Calculated properties

DFT-PBE predicts that InGa2N3 (P3m1) has a theoretical largest spacing between adjacent energy levels near the Fermi level of 0.604 eV and a theoretical E_gap (HOMO-LUMO) of 0.604 eV. rSCAN predicts that Ge at the P position in zinc-blende aluminium phosphide (1 in every 16 substituted) has a theoretical largest spacing between adjacent energy levels near the Fermi level of 1.514 eV and a theoretical E_gap (HOMO-LUMO) of 0.000 eV. In experiments on undoped AlP (F-43m), the band gap is 2.45 eV (300 K, indirect). HSE06@PBE gives chalcopyrite-type ZGP a theoretical largest spacing between adjacent energy levels near the Fermi level of 1.831 eV and a theoretical E_gap (HOMO-LUMO) of 1.831 eV. Experiment gives it a band gap of 2.0 eV (single crystal, absorption edge and electroreflectance). PBE+D3(BJ) gives Br at the Se position in 2H-tungsten(IV) selenide (1 in every 16 substituted) a theoretical largest spacing between adjacent energy levels near the Fermi level of 0.644 eV and a theoretical E_gap (HOMO-LUMO) of 0.000 eV. When WSe2 (P63/mmc) is measured, the band gap is 1.2 eV (n-type). MS2 gives stishovite (silicon dioxide) a theoretical largest spacing between adjacent energy levels near the Fermi level of 5.705 eV and a theoretical E_gap (HOMO-LUMO) of 5.705 eV. Measurements on it find an optical gap of 8.75 eV (single crystal, 290 K, optical absorption threshold). HSE06@PBE predicts that neutral Ga on the Al site (site 1 of 4) in Ga4Al4P7As (P3m1, trigonal) (periodic cell with 48 atoms) has a theoretical largest spacing between adjacent energy levels near the Fermi level of 1.821 eV and a theoretical E_gap (HOMO-LUMO) of 1.821 eV. DFT-PBE predicts that As substituting for Se (site 1 of 2) in Zn3SSe2 (P3m1) (1 in 8) (remark: doubtful: the moment doesn't fit the electron count, so bands are partly filled on this k-mesh) has a theoretical largest spacing between adjacent energy levels near the Fermi level of 0.878 eV and a theoretical E_gap (HOMO-LUMO) of 0.000 eV. DFT-HSE06 gives TiSn2S4Se2 (P3m1, trigonal) a theoretical largest spacing between adjacent energy levels near the Fermi level of 0.898 eV and a theoretical E_gap (HOMO-LUMO) of 0.898 eV.